Ca2N [R-3m] by r2SCAN meta-GGA => average volume per atom 24 Å³/atom; vs expt.: volume = 24.02 Å³/atom (298 K, diffraction)
KPb2 [P63/mmc] by r2SCAN meta-GGA => average volume per atom 35 Å³/atom; vs expt.: volume = 34.44 Å³/atom (diffraction)
MgLi2SiTe4 [I-4] by r2SCAN meta-GGA => average volume per atom 31 Å³/atom
K4Cu12Se11 [I-42m] by r2SCAN+rVV10 => average volume per atom 23 Å³/atom
Co2BaGe2O7 [Cmcm] by r2SCAN meta-GGA => average volume per atom 15 Å³/atom
CaSrNF [R3m] by r2SCAN+rVV10 => average volume per atom 17 Å³/atom
CsNa2Sb [Fm-3m] by r2SCAN+rVV10 => average volume per atom 32 Å³/atom
K4HCl2 [R-3m] by DFT (PBE) => average volume per atom 35 Å³/atom